Calculated properties

| Compound | Space group | Case | Method | Remark | Result | measured |
|---|---|---|---|---|---|---|
| MgCdTe2 | P4/mmm | - | DFT-r2SCAN | - | mean density of states in a window of roughly ±0.2 eV centred on EF 0.275 states/eV per atom; avg. Fermi velocity vF 3.628 10⁵ m/s | - |
| VTa2NbC2 | Pm | - | DFT-HSE06 | - | mean density of states in a window of roughly ±0.2 eV centred on EF 0.257 states/eV per atom | - |
| Co2TaB2 | I4/mmm | - | DFT-HSE06 | - | mean density of states in a window of roughly ±0.2 eV centred on EF 0.327 states/eV per atom; Voigt–Reuss–Hill shear modulus 216.4 GPa; VRH-averaged elastic modulus E 530.8 GPa; C11 547.9 GPa; C12 222.3 GPa; C13 195.2 GPa | - |
| Fe3Ge | Fm-3m | +3% biaxial strain in the (110) plane, other dimensions held | r2SCAN+rVV10 | - | mean density of states in a window of roughly ±0.2 eV centred on EF 0.797 states/eV per atom; avg. Fermi velocity vF 3.331 10⁵ m/s; spin polarization near the Fermi level -54.85 %; max. atomic spin moment ms 2.738 μB | unstrained Fe3Ge (Pm-3m): ordered moment = 2.2 μB (for Fe, by magnetisation measurements) |
| Mo2HfN | Cmmm | - | HSE03 | - | mean density of states in a window of roughly ±0.2 eV centred on EF 0.587 states/eV per atom; avg. Fermi velocity vF 4.214 10⁵ m/s | - |
| ZrGeSb | P4/nmm | -1% uniaxial strain along [001] | DFT-PBEsol | - | mean density of states in a window of roughly ±0.2 eV centred on EF 0.332 states/eV per atom; energy relative to the unstrained structure 1.210 meV/atom; longitudinal stress in uniaxial tension (+) or compression (−) -1.945 GPa | - |
| Sr2Pd3 | Immm | - | AM05 | - | mean density of states in a window of roughly ±0.2 eV centred on EF 0.353 states/eV per atom | - |
| InScGd2O | P4/mmm | - | PBEsol+SOC | not the ground state | mean density of states in a window of roughly ±0.2 eV centred on EF 0.952 states/eV per atom; max. atomic spin moment ms 6.772 μB; maximum absolute m_orb over all atomic sites 0.074 μB | - |